NbPtSi [No. 62] / DFT-r2SCAN / V/N: 15.2 A^3/atom [observed: volume 15.00 Å³/atom (diffraction)]
CrRu₂ZnGa [No. 59], m/n superlattice, m = 2, n = 2 / DFT-r2SCAN / V/N: 13.4 A^3/atom
KAuAl2O4 [P-6m2], 1 + 1 superlattice / MACE-MPA-0 (machine-learned potential) / V/N: 11.6 A^3/atom
CdCoNiIn [No. 216] / OFR2 (remark: not the ground state) / V/N: 14.7 A^3/atom